{"compound": "Li5CuO4", "space_group": "C2/m, monoclinic", "system": "-0.5% biaxial strain in the (100) plane", "method": "HSE06+BSE", "binding energy of the first direct exciton [eV]": 2.188}
{"compound": "Ir2MgGa", "space_group": "Fm-3m, cubic", "method": "WC", "mean atomic volume [Å³/atom]": 14.0}
{"compound": "ZnHfS3", "space_group": "R-3c, rhombohedral", "method": "DFT-PBEsol", "m_e* [m_e]": 0.39}
{"compound": "Y2Al2Se", "space_group": "R-3m", "system": "on the lattice of Y2Ga2Se", "method": "DFT-r2SCAN", "⟨d_NN⟩ [Å]": 2.721, "⟨d_NN⟩ (Al site, 3-fold coordination) [Å]": 2.411}
{"compound": "Ti3O", "space_group": "Cmmm, orthorhombic", "method": "HSEsol", "DOS within ~0.2 eV of E_F [states/eV per atom]": 0.389, "mean Fermi velocity ⟨v_F⟩ [10⁵ m/s]": 4.102}
{"compound": "Ba3SiO", "space_group": "Imma, orthorhombic", "system": "at 3 GPa", "method": "DFT-PBEsol", "mean atomic volume [Å³/atom]": 27.7}
{"compound": "Zr3Ti3Si2P", "space_group": "P-62m, hexagonal", "method": "PET-OMat-S (machine-learned potential)", "remark": "without LO-TO splitting", "ω_max(Γ) [1/cm]": 404}
{"compound": "MgLa3Y2", "space_group": "P4/mmm, tetragonal", "method": "DFT-PBEsol", "lattice constant a [Å]": 3.647, "unit-cell edge length c [Å]": 14.39, "ρ_calc [g/cm3]": 5.367, "⟨d_NN⟩ [Å]": 3.484}
{"compound": "Sr2Ir3Ge", "space_group": "R-3m", "method": "DFT-PBEsol", "remark": "without LO-TO splitting", "ω_max(Γ) [1/cm]": 206}
{"compound": "kesterite Cu2ZnSnSe4", "space_group": "I-4", "system": "+2% biaxial strain in the (001) plane", "method": "DFT-r2SCAN", "mean atomic volume [Å³/atom]": 23.4, "experiment": "unstrained Cu2ZnSnSe4 (I-42m): volume 22.93 Å³/atom (diffraction)"}
{"compound": "magnesium acetylide (MgC2)", "space_group": "P6/mmm, hexagonal", "system": "on the lattice of MgB2", "method": "DFT-HSE06", "DOS within ~0.2 eV of E_F [states/eV per atom]": 0.343, "mean Fermi velocity ⟨v_F⟩ [10⁵ m/s]": 8.823}
{"compound": "WRu3", "space_group": "P4/mmm, tetragonal", "method": "r2SCAN+SOC", "enthalpy of formation [eV/atom]": 0.12}
{"compound": "LaHf2Cu3In6", "space_group": "C2/m, monoclinic", "method": "SOGGA", "mean atomic volume [Å³/atom]": 19.9}
{"compound": "Sc2InAlN4", "space_group": "Pm, monoclinic", "method": "DFT-HSE06", "lattice constant a [Å]": 5.234, "b [Å]": 3.427, "unit-cell edge length c [Å]": 5.988, "ρ_calc [g/cm3]": 4.449, "⟨d_NN⟩ [Å]": 1.998, "angle β between the conventional lattice vectors a and c [degrees]": 90.13}
{"compound": "In4BiSb3", "space_group": "I4mm, tetragonal", "system": "at 0.5 GPa", "method": "sX-LDA", "computed band-gap energy [eV]": 0.00}
{"compound": "MgZrRuAu", "space_group": "P4mm, tetragonal", "method": "PET-OMat-S (machine-learned potential)", "enthalpy of formation [eV/atom]": -0.48}